Calculated properties

At the hybrid DFT (HSE06) level, a (010)-oriented surface of GaTaO$_{4}$ (gallium tantalate) (No. 60) (t$_{film}$ = 17.4 Å) shows a calculated E$_{g}$^dir of 4.723 eV.

According to HISS, the (100) surface of MgCd2S2Se (Imm2) (10.4 Å film) has a calculated E$_{g}$^dir of 3.282 eV.

At the hybrid DFT (HSE06) level, the (010) surface of BiGaO3 (Pmc21) (5.9 Å film) shows a calculated E$_{g}$^dir of 3.319 eV.

As measured, bulk Ag2GeS3 (Cmc21) has a smallest direct gap of 2.13 eV (powder, UV-vis diffuse reflectance). According to rev-vdW-DF2, the Ag$_{2}$GeS$_{3}$ (010) surface (No. 9) (t$_{film}$ = 12.1 Å) has a calculated E$_{g}$^dir of 1.018 eV.

According to hybrid DFT (HSE06), RbGeF$_{2}$Cl (No. 11) has a calculated E$_{g}$^dir of 4.832 eV.

According to OFR2, a (110)-oriented film of Tl$_{5}$BiTe$_{4}$ (thickness ≈ 9 Å, indices referred to the ordered cell, In substituted for the outermost Tl) has a calculated E$_{g}$^dir of 0.924 eV.

At the DFT (PBEsol) level, the Ca$_{2}$AlBiO$_{6}$ (010) surface (No. 14) (t$_{film}$ = 8.4 Å) shows a calculated E$_{g}$^dir of 0.573 eV.

According to SG4, Ga$_{5}$PAs$_{3}$Sb (No. 8) has a calculated E$_{g}$^dir of 0.278 eV.

According to hybrid DFT (HSE06), the RbAuSeS$_{2}$ (110) surface (No. 15) (t$_{film}$ = 10.9 Å) has a calculated E$_{g}$^dir of 2.722 eV.

According to vdW-DF, the (1 0 0) Li2RuSnO6 surface (#34) (d_slab = 4.9 Å) has a calculated E$_{g}$^dir of 0.582 eV.

At the DFT (LDA) level, the Zn$_{3}$SSe$_{2}$ (010) surface (No. 9) (t$_{film}$ = 11.8 Å) shows a calculated E$_{g}$^dir of 1.693 eV.

At the DFT (r2SCAN) level, the CdZn$_{3}$Se$_{2}$Te$_{2}$ (010) surface (No. 8) (t$_{film}$ = 8.4 Å) shows a calculated E$_{g}$^dir of 2.248 eV.

At the HSE12+SOC level, InAlTe$_{3}$ (No. 14) shows a calculated E$_{g}$^dir of 1.482 eV.

At the N12-SX level, InGa$_{2}$Al$_{3}$P$_{6}$ (No. 5) shows a calculated E$_{g}$^dir of 2.610 eV.

According to GW (G0W0@r2SCAN), a free-standing 2D crystal of BiSbS$_{3}$ (No. 12) (thickness 1 layer) has a calculated E$_{g}$^dir of 2.583 eV.

At the HISS level, a free-standing 2D crystal of MgV$_{2}$O$_{2}$F$_{8}$ (No. 12) (thickness 1 layer) shows a calculated E$_{g}$^dir of 6.468 eV.

According to WC, the Cs$_{2}$SrZn$_{2}$S$_{4}$ (110) surface (No. 12) (t$_{film}$ = 11.8 Å) has a calculated E$_{g}$^dir of 2.693 eV.

At the GW (G0W0@r2SCAN) level, In3P2As (C2) shows a calculated E$_{g}$^dir of 0.980 eV.

At the HSE03 level, a free-standing 2D crystal of InGaS$_{2}$ (No. 8) (2 ML) shows a calculated E$_{g}$^dir of 2.893 eV.

At the HISS level, Hf$_{2}$SnS$_{5}$Se (No. 8) shows a calculated E$_{g}$^dir of 2.249 eV.

According to GW (G0W0@r2SCAN), InGa$_{3}$Te$_{2}$Se$_{2}$ (No. 8) has a calculated E$_{g}$^dir of 1.133 eV.

At the r2SCAN+D3(BJ)-ATM level, the Ra$_{2}$AsI (11$\bar{2}$0) surface (No. 166) (t$_{film}$ = 7.4 Å) shows a calculated E$_{g}$^dir of 0.607 eV.

At the HSE12s level, the K$_{2}$MgH$_{4}$ (001) surface (No. 139) (t$_{film}$ = 13.4 Å) shows a calculated E$_{g}$^dir of 3.582 eV.

According to r2SCAN+rVV10, the GaAl$_{3}$P$_{2}$As$_{2}$ (11$\bar{2}$0) surface (No. 156) (t$_{film}$ = 3.9 Å) has a calculated E$_{g}$^dir of 2.479 eV.